crystal	symmetry	case	theory	remark	result	lab value
Ag2Cd	I4/mmm	+1.5% biaxial strain in the (001) plane	PET-OMAD-S (machine-learned potential)	without LO-TO splitting	highest Γ-point phonon frequency 138 cm^-1	-
AlTaO₄	Cmc2₁	-	DFT (PBE)	doubtful	conduction-band effective mass 2.07 m₀	-
PtCoOSe	R3m	+1.6% biaxial strain in the (0001) plane	DFT (PBEsol)	doubtful	electronic DOS in a window of about ±0.2 eV centered on the Fermi energy 0.407 states/eV per atom	-
Zr₃Sn	Fm3̄m	-	DFT (PBE)	-	average volume per atom 22 Å^3/atom	Zr3Sn (Pm-3n): volume 22.31 Å³/atom (diffraction)
ScBi₂FeO₆	R3	+0.75% biaxial strain in the (0001) plane	PBEsol+U	not the ground state	magnetic moment per atom 0.5 μB per atom	-
MnCoAs₄	P2/m	+2% biaxial strain in the (001) plane, other dimensions held	DFT-LDA	-	magnetic moment per atom 0.1 μB per atom	-
PdCoB	Fmmm	-	revPBE	-	electronic DOS in a window of about ±0.2 eV centered on the Fermi energy 0.881 states/eV per atom; spin polarization near the Fermi level -49.51 %; maximum spin magnetic moment on a single atom 1.120 Bohr magnetons	-
NiCu5	C2/m	-2% biaxial strain in the (001) plane	EAM (force field)	-	energy difference ΔE with respect to the unstrained lattice 9.267 meV per atom; direction-averaged in-plane stress σ_ip (positive for tension) -6.688 GPa	-